First-principles data

PET-OMat-S (machine-learned potential) run on RuTaO4 (space group Cmmm) finished: mean atomic volume = 11.5 A^3/atom
GGA-PBEsol run on HgCd3S2Se2 (space group P3m1) finished: mean atomic volume = 26.7 A^3/atom
PET-OMAD-S (machine-learned potential) run on Al2NP (space group P3m1) finished: mean atomic volume = 15.0 A^3/atom
r²SCAN+D3(BJ) run on InGaAl2N4 (space group P-42m, tetragonal) finished: mean atomic volume = 11.7 A^3/atom
PBE+D3(BJ) run on ZrSnSe4 (space group P-3m1, trigonal) finished: mean atomic volume = 24.9 A^3/atom
GGA-PBE run on In3Al3Sb3PAs2 (space group Cm, monoclinic), at 1.5 GPa finished: mean atomic volume = 28.4 A^3/atom
PET-OMat-S (machine-learned potential) run on ordered ZnS0.6Te0.4 (space group C2, monoclinic), +2% uniaxial strain along [010] finished: mean atomic volume = 23.7 A^3/atom
WC run on cubic calcium titanium oxide finished: mean atomic volume = 11.4 A^3/atom [measured: CaTiO3 (Pnma): volume = 11.18 Å³/atom (diffraction)]
PET-OMat-S (machine-learned potential) run on ordered FeGe0.25Si0.75 (space group R3, rhombohedral), +1% biaxial strain in the (0001) plane finished: mean atomic volume = 11.5 A^3/atom
EAM (force field) run on L12 AuCu3 finished: mean atomic volume = 13.2 A^3/atom [measured: volume = 13.08 Å³/atom (diffraction)]
PET-OMAD-S (machine-learned potential) run on InGaTe2 (space group Pmn21) finished: mean atomic volume = 27.7 A^3/atom
GGA-PBEsol run on Na2NiO2 (space group I4/mmm, tetragonal) (remark: not the ground state) finished: mean atomic volume = 13.9 A^3/atom [measured: Na2NiO2 (Cmc21): volume = 11.84 Å³/atom (diffraction)]
GGA-PBE run on InAgO (space group P4/mmm, tetragonal) finished: mean atomic volume = 18.2 A^3/atom
GGA-PBEsol run on A15 Nb3Si (space group Pm-3n, cubic), at 8 GPa finished: mean atomic volume = 15.6 A^3/atom [measured: Nb3Si (Pm-3m) at ambient pressure: volume = 18.79 Å³/atom (diffraction)]
GGA-PBEsol run on YSc3Ni4Sb4 (space group P-43m), at 12 GPa finished: mean atomic volume = 17.3 A^3/atom
GGA-PBEsol run on In2ZrN2S2 (space group P-6m2, hexagonal) finished: mean atomic volume = 17.7 A^3/atom